DFT results

When PbSn2Se3 (P-3m1) is calculated with PBEsol (remark: without LO-TO splitting), the highest zone-center phonon is 158 cm-1. We ran PBEsol on GeSiO4 (P21/c) (ε_[001] = +2%, uniaxial) and found that its electron effective mass is 0.34 m_e. We ran HSE06@PBE on Cd3ZnS4 (P-43m) (under biaxial strain of -1% in the (001) plane) and found that its computed band gap is 2.31 eV. We ran PBE on xenotime-type ScPO4 (ε_[110] = -0.75%, uniaxial) and found that its computed band gap is 4.70 eV. When unstrained ScPO4 (I41/amd) is measured, the optical gap is 7.5 eV (powder, exciton peak in VUV luminescence excitation spectrum). We ran r²SCAN on CoPdGe (P4/nmm) (on the lattice of IrPdGe) and found that its magnetic moment is 0.33 μB/atom. We ran r²SCAN on La2Zr2O7 pyrochlore (+4.5% [001] uniaxial strain, lateral dimensions fixed) and found that its energy relative to the unstrained cell is 23.69 meV/atom and its uniaxial stress, positive in tension is 11.86 GPa. When Fe3Si (Pm-3m) is calculated with r²SCAN (remark: without LO-TO splitting), the highest zone-center phonon is 356 cm-1. When wurtzite BP is calculated with MACE-MPA-0 (machine-learned potential), the bulk modulus is 146 GPa. When BP (cubic, F-43m) is measured, the bulk modulus is 165 GPa. We ran LDA on BiTe (F-43m) (remark: doubtful: it includes the strain energy of another functional's geometry) and found that its energy relative to the P-3m1 structure is 524.6 meV/atom. We ran PBE on IrCo (R-3m) (remark: not the ground state) and found that its magnetic moment is 0.84 μB/atom. We ran PBE+D3(BJ) on Ga2Se2Te (R3m) and found that its lattice constant a is 3.757 Å, its lattice constant c is 28.14 Å, its density is 6.153 g/cm³ and its mean distance to the nearest neighbour is 2.629 Å. We ran LDA on Cd3HgTe4 (P-43m) (under biaxial strain of +2% in the (001) plane) and found that its energy relative to the unstrained cell is 3.392 meV/atom and its mean in-plane stress, positive in tension is 0.822 GPa.